With r2SCAN meta-GGA, we obtain for a neutral Ti vacancy in TiAgCu4 (space group F-43m) (24-atom cell, from the pure elements) a formation enthalpy of 2.0 eV.
Calculations on Cr$_{7}$Mo$_{6}$ (10-11) (space group R-3m) (8.2 Å slab) with r2SCAN meta-GGA yield a work function φ of 4.3 eV.
Calculations on an aluminum dopant on a molybdenum site in Mo$_{2}$WTaSe$_{8}$ (space group Imm2) (1-in-4 replacement) with MACE-MPA-0 (machine-learned potential) (remark: doubtful: it includes the strain energy of another functional's geometry) yield a substitutional energy of 1.8 eV.
With r2SCAN meta-GGA, we obtain for WAs (110) (space group I4$_{1}$md) (5.9 Å slab) a near-Fermi-level density of states (DOS, window half-width ≈ 0.2 eV) of 0.531 states/eV per atom.
With GGA-PBEsol, we obtain for MgCaSrPSb (space group Cmc2$_{1}$) a ΔH$_{f}$ of -1.0 eV atom⁻¹.
With SevenNet-0+D3(BJ) (machine-learned potential), we obtain for orthorhombic InGdO$_{3}$ an atomic volume of 13 A^3/atom. Measurements on InGdO3 (P63cm) find a volume of 14.27 Å³/atom (273 K, diffraction).
With GGA-PBEsol, we obtain for Zr substituting for Ti in Hf2TiGeO8 (space group Pmmm) (1 in 4) a substitutional energy of -1.0 eV.
With SCAN+rVV10, we obtain for TiZrLa$_{2}$Si$_{2}$ (space group P-4m2) an atomic volume of 24 A^3/atom.